Computed values

We ran HSE06 on the (101) face of tetragonal BiLa2Te (I41/amd) (film 11.6 angstroms in thickness) and found that its electronic density of states near the Fermi level (within about 0.2 eV) is 0.348 states/eV per atom. We ran HSE06 on neutral antisite Al on the Pt sublattice (next to 2 Al, 1 Ge, 4 Pt and 4 Sc) in orthorhombic AlPt4Sc2Ge (Amm2) (supercell of 24 atoms) and found that its electronic density of states near the Fermi level (within about 0.4 eV) is 0.242 states/eV per atom. We ran PBEsol on the (010) face of orthorhombic Mg2SSe (Pmmn) (film 16.0 angstroms in thickness) and found that its average distance from each atom to its closest neighbor is 2.601 Å, its slab thickness d between the centres of the outermost atoms is 13.64 Å and its shortest interatomic distance is 2.520 Å. We ran HSE06 on the (100) face of orthorhombic ZnCdS2 (Pmn21) (film 7.9 angstroms in thickness) and found that its average distance from each atom to its closest neighbor is 2.341 Å, its slab thickness d between the centres of the outermost atoms is 6.490 Å and its shortest interatomic distance is 2.259 Å. When cubic AuZr3N (Pm-3m) is calculated with HSE06, the electronic density of states near the Fermi level (within about 0.4 eV) is 0.462 states/eV per atom, the VRH shear modulus G is 94.36 GPa, the E_Hill is 239.6 GPa, the second-order elastic constant C11 is 335.3 GPa, the second-order elastic constant C12 is 92.30 GPa and the second-order elastic constant C44 is 79.61 GPa. When Rb2SnBr2Cl4 (I4/mmm) is calculated with PBEsol, the mean atomic volume is 30.3 Å³ per atom. We ran r²SCAN-L on a neutral vanadium self-interstitial in cubic VF3 (Pm-3m) (supercell of 32 atoms) and found that its electronic density of states near the Fermi level (within about 0.4 eV) is 0.688 states/eV per atom, its spin polarization near EF is 100 %, its total magnetic moment per cell is 21 Bohr magnetons and its maximum local spin moment is 2.851 Bohr magnetons. We ran BEEF-vdW on Y substituting for Zr in ZrIr2In (P4/mmm) (1 in 8) (remark: doubtful: it includes the strain energy of another functional's geometry) and found that its substitutional energy is -0.22 eV. We ran PBEsol on neutral antisite Al on the Ni sublattice in tetragonal AlNiRuNb (I-4m2) (supercell of 32 atoms) and found that its electronic density of states near the Fermi level (within about 0.4 eV) is 0.626 states/eV per atom. We ran vdW-DF-cx on a neutral Se vacancy in rhombohedral Ni2Se3 (R-3c) (supercell of 30 atoms) and found that its electronic density of states near the Fermi level (within about 0.4 eV) is 0.657 states/eV per atom. We ran HSE06 on a neutral Mg vacancy in orthorhombic HgCd2MgTe4 (Amm2) (supercell of 32 atoms) and found that its calculated largest energy gap near the Fermi level is 1.106 eV and its calculated gap between the highest occupied and lowest unoccupied levels is 0.000 eV. We ran r2SCAN on the (010) surface of Hf2NiSi2 (C2/m) (3.8 Å film) and found that its surface energy γ is 2.43 J m⁻². We ran HSE06 on the (010) surface of LaCrSe3 (Pnma) (7.9 Å film) and found that its calculated bandgap is 0.92 eV. We ran HSE06 on the (100) face of tetragonal ZnCuPt2 (I4/mmm) (film 4.0 angstroms in thickness) and found that its E_vac − EF is 5.13 eV. When Sr-site K in cubic TiSr6O8 (Fm-3m) (on 1 of 12 sublattice sites) is calculated with PBEsol (remark: doubtful), the total magnetic moment per cell is 0.998 Bohr magnetons. We ran HSE06 on hexagonal RhMn3Nb2 (P63/mmc) and found that its electronic density of states near the Fermi level (within about 0.4 eV) is 0.656 states/eV per atom. When CoIrSb2P2 (Pc) is calculated with r2SCAN, the hole effective mass (harmonic mean over directions) is 0.408 mₑ and the mixing energy relative to IrSbP and CoSbP in the P21/c structure is 20.21 meV atom⁻¹. We ran HISS on the (11-20) face of trigonal RhLiRb2Br6 (P-3m1) (film 7.3 angstroms in thickness) and found that its E_vac − E_VBM is 7.40 eV. We ran PBEsol on trigonal Pt2La2SbP (P3m1) and found that its ΔHf is -1.23 eV per atom. We ran r2SCAN on MgCu3S2Te2 (C2) (remark: doubtful: it includes the strain energy of another functional's geometry) and found that its ΔHf is -0.41 eV per atom. When Mg-site Mn in anti-bixbyite Mg3N2 (on 1 of 24 sublattice sites) is calculated with HSE06, the calculated largest energy gap near the Fermi level is 2.031 eV, the calculated gap between the highest occupied and lowest unoccupied levels is 2.031 eV, the total magnetic moment per cell is 5 Bohr magnetons and the maximum local spin moment is 4.112 Bohr magnetons. Measurements on undoped Mg3N2 (Ia-3) find a band gap of 2.8 eV. We ran HSE06 on As-site Te in monoclinic In2Cs2As2O (C2/m) (on 1 of 8 sublattice sites) (remark: doubtful: it includes the strain energy of another functional's geometry) and found that its substitutional energy is 0.25 eV. When a (10-10) film of MgLaPd2Ge2 (about 8 Å thick (on the ordered crystal's own axes)) is calculated with r2SCAN, the electronic density of states near the Fermi level (within about 0.2 eV) is 0.495 states/eV per atom. We ran r2SCAN on a neutral O interstitial in K3CrO8 (I-42m) (24-atom cell, from the pure elements) and found that its formation energy E_f is 1.32 eV.